SnO2 [P63mc], +1.5% (0001) biaxial strain
functional: PBE+D3
volume per atom: 13.2 Å³ per atom
experiment: unstrained SnO2 (P42/mnm): volume = 11.92 Å³/atom (diffraction)

RuAl2 [I4/mmm], uniaxially strained by +1% along [100]
functional: PBE
volume per atom: 14.1 Å³ per atom

GeZnSnO4 [Pmma]
functional: PBE
volume per atom: 13.5 Å³ per atom

Cu2Al2SbPCl2 [C2], +1.6% (100) biaxial strain
functional: PET-OMat-S (machine-learned potential)
volume per atom: 26.1 Å³ per atom

Tl2VCS [P-6m2], in the ferromagnetic phase
functional: PW91
remark: doubtful
volume per atom: 20.5 Å³ per atom

Cu3In2AlO6 [C2/m], under an applied pressure of 3 GPa
functional: PBE
volume per atom: 12.6 Å³ per atom

ordered In1.5Al0.5NSb [Cmm2], under an applied pressure of 3 GPa
functional: r2SCAN
volume per atom: 21.3 Å³ per atom

rock-salt BN
functional: AM05
volume per atom: 5.3 Å³ per atom
experiment: BN (F-43m): volume = 5.91 Å³/atom (diffraction)

H3TeCCl3 [P21/c], uniaxially strained by -2% along [010]
functional: rev-vdW-DF2
volume per atom: 18.4 Å³ per atom
experiment: unstrained H3TeCCl3 (P21/c): volume = 18.84 Å³/atom (diffraction)

Pd6AlBi [P4/mmm]
functional: PBEsol
volume per atom: 15.5 Å³ per atom

KCo2SbAs [I4mm]
functional: PET-OMat-S (machine-learned potential)
volume per atom: 21.6 Å³ per atom

B2 NiGa [Pm-3m]
functional: SevenNet-l3i5 (machine-learned potential)
volume per atom: 12.4 Å³ per atom
experiment: volume = 12.09 Å³/atom (diffraction)

RuFe [Pm-3m]
functional: PBE
volume per atom: 12.9 Å³ per atom

TiSSe [P-3m1]
functional: PBE+D3(BJ)
volume per atom: 19.2 Å³ per atom

ordered Rb0.5K0.5Br0.5I0.5 [P4/mmm]
functional: revPBE+D3
volume per atom: 47.6 Å³ per atom

MnP-type NiSi
functional: PBE
volume per atom: 12.2 Å³ per atom
experiment: volume = 12.15 Å³/atom (diffraction)

Ni3Fe [R-3m]
functional: r2SCAN+rVV10
volume per atom: 10.8 Å³ per atom
experiment: Ni3Fe (Pm-3m): volume = 11.14 Å³/atom (diffraction)

Te-I, +1% (0001) biaxial strain
functional: LDA
volume per atom: 31.4 Å³ per atom
experiment: unstrained Te (P3221): volume = 33.77 Å³/atom (diffraction)

ordered W0.5Mo0.5N [Imm2], -1.6% (010) biaxial strain
functional: PBEsol
volume per atom: 9.7 Å³ per atom

Sr2AlBiO6 [Fm-3m], under an applied pressure of 9 GPa
functional: PBEsol
volume per atom: 11.9 Å³ per atom

PdNiGeSi [Pm], +4.5% (001) biaxial strain
functional: r2SCAN
volume per atom: 14.7 Å³ per atom

Ni4HfZrSi4 [Cmmm], -0.5% uniaxial strain along [010]
functional: PET-OMat-S (machine-learned potential)
volume per atom: 13.6 Å³ per atom

ordered SrHf0.5Zr0.5O3 [I4/m]
functional: PBEsol
volume per atom: 13.6 Å³ per atom

β-InSe
functional: optB88-vdW
volume per atom: 31.0 Å³ per atom

NiAs2 [Fm-3m], uniaxially strained by +0.5% along [110]
functional: PBEsol
volume per atom: 16.1 Å³ per atom
experiment: unstrained NiAs2 (Pnnm): volume = 16.29 Å³/atom (diffraction)

Hf3ZrO8 [Pmm2], +1.5% biaxial strain in the (100) plane
functional: PBEsol
volume per atom: 11.1 Å³ per atom

W2Co2CuAl3 [Pmmm], -1.5% (100) biaxial strain
functional: PBE
volume per atom: 13.3 Å³ per atom

Mo3ReS5Se3 [P3m1], uniaxially strained by -1.2% along [11-20]
functional: rev-vdW-DF2
volume per atom: 18.6 Å³ per atom

TaCrCN [Pmm2], under an applied pressure of 4 GPa
functional: MACE-MPA-0 (machine-learned potential)
volume per atom: 9.6 Å³ per atom

Ti2MoNiSi4 [Pm]
functional: MACE-MPA-0 (machine-learned potential)
volume per atom: 14.1 Å³ per atom

NaTlGeF6 [F-43m]
functional: PET-MAD-S 1.6 (machine-learned potential)
volume per atom: 15.7 Å³ per atom

ordered Sn0.5Ge0.5 [P3m1]
functional: GFN1-xTB (tight binding)
volume per atom: 28.5 Å³ per atom